crystal & space group & case & method & remark & result & experiment \\
\hline
cubic Pb3 Sc1 Se4 & Pm-3m, #221 & - & GGA-PBE & doubtful: the cell and its end members may not have kept one structure & ScSe–PbSe mixing energy (Fm-3m endmembers as reference) 145.7 meV/atom & - \\
orthorhombic Al1 Li2 Zn1 & Pmma, #51 & 2 + 2 superlattice & GGA-PBEsol & - & K$_{0}$ 49 GPa & - \\
LuCuS2 & P3m1 & - & PET-OMAD-S (machine-learned potential) & - & cell volume per atom 18.7 Å^3/atom & LuCuS2 (Pnma): volume = 20.06 Å³/atom (diffraction) \\
Heusler HfPd2Al & Fm-3m & - & PET-OMAD-S (machine-learned potential) & - & longitudinal wave speed c$_{L}$ in a polycrystal 4.189 km s⁻¹; polycrystalline shear wave velocity 1.490 km s⁻¹; Debye temperature Θ$_{D}$ from the average sound velocity 199.9 K & Debye temperature = 182 K (polycrystal, calorimetric, T³ term of the low-temperature heat capacity) \\
hexagonal close-packed Zn & - & at 20 GPa & BLYP & - & in-plane ρλ product 10.24 10⁻¹⁶ Ω m²; ρ$_{0λ}$ along c 6.472 10⁻¹⁶ Ω m² & - \\
KAlGe & P4/nmm & - & GGA-PBEsol & - & E$_{f}$ -0.22 eV atom⁻¹ & - \\
M'-YTaO$_{4}$ & - & - & DFT-LDA & - & m$_{h}$* (harmonic average over directions) 1.796 m₀ & - \\
trigonal Ga1 In1 N2 & P3m1, #156 & -3% biaxial strain in the (0001) plane & GFN1-xTB (tight binding) & - & strain-induced change in total energy 14.13 meV/atom; mean in-plane stress σ$_{∥}$ (positive = tensile) -5.314 GPa & - \\
TiSi2C3 & I-4m2 & - & GGA-PBEsol & doubtful & ε$_{s}$ 16.3 & - \\
TiCuAl & F-43m & - & SevenNet-0 (machine-learned potential) & - & K$_{0}$ 107 GPa & - \\
ZnCu & R-3m & - & PET-OMAD-S (machine-learned potential) & - & K$_{0}$ 123 GPa & ZnCu (Pm-3m): bulk modulus = 116.2 GPa (298 K, adiabatic) \\
L21 YPd$_{2}$Sn & - & - & PET-OMAD-S (machine-learned potential) & - & longitudinal wave speed c$_{L}$ in a polycrystal 4.031 km s⁻¹; polycrystalline shear wave velocity 1.704 km s⁻¹; Debye temperature Θ$_{D}$ from the average sound velocity 216.1 K & Debye temperature = 210 K (cubic L21 Heusler, ceramic, calorimetric, relaxation calorimetry) \\